Computed values

Cl2FK in R3m, no. 160; HSE06; volume: 29.3 Å³/atom
O6RbTe2Y in P2_1/c, no. 14; r²SCAN; magnetic moment: 0.00 μB/atom
SrSi2 (strontium disilicide) in P6/mmm, no. 191; PBE; formation energy: -0.32 eV/atom [measured: SrSi2 (I41/amd): formation enthalpy = -120.9 kJ/mol, or -0.4177 eV/atom (298 K, Knudsen effusion mass spectrometry and weight loss)]
tetragonal titanium dihydride; phonons alone in PBEsol, at 300 K; mean free path of electrons at 300 K: 7.7 nm
CaH6HfMo in F-43m, no. 216; HSE06; theoretical band gap: 1.78 eV
weberite-type La3O7Ta in Cmcm, no. 63; r²SCAN; electronic permittivity: 4.48; lowest optical vibration at Γ: -32 cm⁻¹; highest vibration at Γ, with the longitudinal shift: 844 cm⁻¹
Ba5Zn2Al3Pb in P-6m2; r²SCAN; volume: 32.5 Å³/atom
La3Sb in Pm-3m, no. 221; r²SCAN; formation energy: -0.72 eV/atom
OsPt4SiTa in P4/mmm, no. 123; r²SCAN; density: 18.24 g/cm³; energy above competing phases: 39 meV/atom; cohesive energy: 6.85 eV/atom; states at Fermi level: 0.59 per eV per atom
RhSSb in P2_13, no. 198; HSE06; theoretical band gap: 1.50 eV
DyPt2Be3 in P6/mmm; r²SCAN; logarithmic mean energy of the phonons that couple in r2SCAN: 16.6 meV; London penetration depth without defects in r2SCAN: 42 nm; coherence length without defects in r2SCAN: 273 nm; spread of the superconducting gap over the Fermi surface in r2SCAN: 92 %; product of λ and the phonons' mean square energy in r2SCAN: 413 meV²
Pt2Sc5 in Ibam, no. 72; r²SCAN; density: 7.12 g/cm³; energy above competing phases: 25 meV/atom; cohesive energy: 5.37 eV/atom; states at Fermi level: 0.93 per eV per atom
KNi3Sn5 in P6/mmm, no. 191; r²SCAN; volume: 24.1 Å³/atom
ReO3-type uranium(VI) oxide; HSE06; theoretical least direct gap: 3.59 eV [measured: UO3 (P21): band gap = 2.17 eV (experimental value quoted from Idriss)]
Na3YCl6 (sodium yttrium chloride) in R-3, no. 148; r²SCAN+rVV10; formation energy: -2.36 eV/atom
BrGeI in Pnma, no. 62; r²SCAN+rVV10; density: 4.78 g/cm³; energy above competing phases: 24 meV/atom
BaHInSn in P3m1, no. 156; an independent-particle absorption spectrum (r²SCAN, shifted to G0W0's gap); spread of the onset of absorption between polarisations: 0.59 eV; limiting solar efficiency of a film 500 nm thick: 25.5 %; absorption coefficient at 1064 nm: 3.34 per μm; birefringence at 1064 nm: 1.027; refractive index at 1064 nm: 4.24; theoretical height of the onset of absorption above the band gap: 0.04 eV
O2PbY2 in I4/mmm, no. 139; r²SCAN; least plasma energy over polarisations: 0.52 eV; share of sunlight that a flat surface absorbs: 44 %; transmittance of daylight through a film 200 nm thick: 42 %; ratio of the second-greatest to the greatest of the three principal plasma energies: 1
calcite-type scandium borate in R-3c, no. 167; Boltzmann equation in r²SCAN; mean lattice thermal conductivity in r2SCAN at 300 K: 17.9 W/(m K) [measured: thermal conductivity = 23 W/(m K) (along c, 300 K, absolute steady-state longitudinal heat flow)]
CH3NH3SnCl3 in Pm; r²SCAN with spin-orbit coupling; Rashba coefficient of the valence edge in r2SCAN: 0.46 eV Å; valley splitting of the valence edge in r2SCAN: 0.000 meV
PbSe2Ta in P-6m2, no. 187; r²SCAN; magnetic moment: 0.00 μB/atom
PtRe2 in P6_3/mmc, no. 194; phonons alone in PBEsol, at 300 K; mean free path of electrons at 300 K: 8.6 nm
Bi3LaS6 in P2_1/m, no. 11; r²SCAN+rVV10; static dielectric constant: 55.8
B3Ca3La2O12Y in P1, no. 1; r²SCAN; volume: 13.0 Å³/atom
La2H5 in R-3m, wavelength: 633, thickness: 10; r²SCAN+rVV10; least plasma energy over polarisations: 0.71 eV; reflectance at 633 nm: 26 %; plasmonic quality −ε1/ε2 at 633 nm: 0.00; lightness L*: 55; redness a*: 3; yellowness b*: 3
BeSb2 in C222_1, no. 20; HSE06; theoretical least direct gap: 1.52 eV; theoretical band gap with spin-orbit coupling: 0.83 eV
In3SbTe2 (IST) in P-3m1, no. 164; r²SCAN; width of the hyperbolic range of photon energy: 0.00 eV; chroma C*: 7; lightness L*: 81; redness a*: -7; yellowness b*: -1; least plasma energy over polarisations: 5.58 eV
BiHNa4 in Cmc2_1, no. 36; HSE06; theoretical band gap: 1.19 eV
Li2MgCdSb2 in P-4m2; HSE06; theoretical band gap: 1.59 eV
AgPbO2 in C2/m; r²SCAN (remark: without LO-TO splitting); highest zone-center phonon: 542 cm-1
LiSnTb3Te3 in Pm-3m, no. 221, temperature: 300; a constant relaxation time in r²SCAN with spin-orbit coupling; Seebeck coefficient without doping at 300 K: -7 μV/K
Sr2C6P in P-6m2; r²SCAN+rVV10; volume: 15.4 Å³/atom